Q: What does PBEsol give for orthorhombic BaAu₂Si₂ (space group Fmmm)?
A: The volume is 20.6 Å³ per atom.

Q: What does HSE06 give for tetragonal Hf₃FeRh₂ (space group P4/mmm) (remark: doubtful: the cell isn't fully relaxed)?
A: The volume is 17.0 Å³ per atom.

Task: estimate the PET-MAD-S 1.6 (machine-learned potential) result for SrThBr6 (space group R-3).
Answer: volume 38.0 Å³ per atom

Q: What does B1WC give for orthorhombic SnSi₃ (space group Pmmn) ((010) biaxial strain, ε = -2.25%)?
A: The volume is 22.2 Å³ per atom.

Task: estimate the r²SCAN result for BeMg3SeTeS2 (space group Cm) (+0.8% uniaxial strain along [010]).
Answer: volume 23.8 Å³ per atom

Q: What does r²SCAN give for In4AlAs4Sb (space group R3m)?
A: The volume is 28.7 Å³ per atom.

Task: estimate the r²SCAN result for orthorhombic In₄NP₂As (space group Pmm2).
Answer: volume 23.4 Å³ per atom

Q: What does PBEsol give for rhombohedral InAl₂BP₄ (space group R3m)?
A: The volume is 19.4 Å³ per atom.

Q: What does PET-OMat-S+D3(BJ) (machine-learned potential) give for orthorhombic AsH (space group Ama2) (remark: doubtful: it relaxed to a cell whose proportions differ from the given one's by over 8%)?
A: The volume is 15.6 Å³ per atom.

Q: What does AM05 give for NiCoO2 (space group R-3m)?
A: The volume is 9.3 Å³ per atom.

Q: What does optB88-vdW give for hexagonal V₂InC (space group P6₃/mmc)?
A: The volume is 13.4 Å³ per atom.

Q: What does r2SCAN-L give for tetragonal CuBS₂ (space group I4̄2d)?
A: The volume is 14.1 Å³ per atom.

Q: What does N12 give for triclinic Li₂MgSiSe₃S (space group P1)?
A: The volume is 22.3 Å³ per atom.

Task: estimate the r²SCAN result for orthorhombic Sr₂CuO₃ (space group Immm) (-2% strain applied along the [001] axis).
Answer: volume 14.4 Å³ per atom
Experiment gives unstrained Sr2CuO3 (Immm) a volume of 14.54 Å³/atom (diffraction).

Task: estimate the HSE06 result for hexagonal AlCu (space group P6/mmm) (+1.2% strain applied along the [11̄00] axis).
Answer: volume 15.2 Å³ per atom
In experiments on unstrained AlCu (C2/m), the volume is 14.03 Å³/atom (diffraction).

Task: estimate the HSE06 result for Ag3PS4 (space group Pmn21) (+1% biaxial strain in the (001) plane).
Answer: volume 22.2 Å³ per atom
When unstrained Ag3PS4 (Pmn21) is measured, the volume is 21.32 Å³/atom (diffraction).

Q: What does MACE-MPA-0 (machine-learned potential) give for AgInAu2Sn2 (space group R3m)?
A: The volume is 24.3 Å³ per atom.

Q: What does vdW-DF-cx give for monoclinic Ag₃Cu₂ (space group C2/m)?
A: The volume is 14.9 Å³ per atom.

Q: What does PBEsol give for tetragonal CaGa₂SiN₄ (space group I4̄2m)?
A: The volume is 11.7 Å³ per atom.

Task: estimate the PBEsol result for orthorhombic Ru₃Zn (space group Pmmm).
Answer: volume 13.3 Å³ per atom

Task: estimate the EAM (force field) result for cubic Cu₇Al (space group Fm3̄m).
Answer: volume 12.4 Å³ per atom

Q: What does LDA give for Ag2SnSTe2 (space group P3m1)?
A: The volume is 22.5 Å³ per atom.

Q: What does PBEsol give for rhombohedral Ga₃AlP₃Sb (space group R3m)?
A: The volume is 22.2 Å³ per atom.

Q: What does r2SCAN+D3(BJ)-ATM give for monoclinic Ag₄Ge₂S₄TeSe (space group Cm)?
A: The volume is 24.0 Å³ per atom.

Task: estimate the r²SCAN result for orthorhombic Ga₆NPSb₄ (space group Pmm2).
Answer: volume 23.8 Å³ per atom

Q: What does rev-vdW-DF2 give for hexagonal LaRh₃Al₂ (space group P6/mmm)?
A: The volume is 17.7 Å³ per atom.

Task: estimate the vdW-DF3-opt1 result for tetragonal K₂ScH₅ (space group P4/mmm).
Answer: volume 18.7 Å³ per atom

Task: estimate the PBEsol result for monoclinic CdZnTe₂ (space group Cm).
Answer: volume 30.9 Å³ per atom

Q: What does Stillinger-Weber (force field) give for rhombohedral Cd₂Zn₂S₃Te (space group R3m) ((0001) biaxial strain, ε = -1%)?
A: The volume is 23.8 Å³ per atom.

Q: What does r²SCAN give for tetragonal TaVTi₄Ga₂ (space group I4/mmm)?
A: The volume is 16.1 Å³ per atom.

Task: estimate the EAM (force field) result for monoclinic Pt₈Pd₃Au (space group C2/m).
Answer: volume 15.1 Å³ per atom

Task: estimate the PBEsol result for TiV2Co6Sn3 (space group Immm).
Answer: volume 13.2 Å³ per atom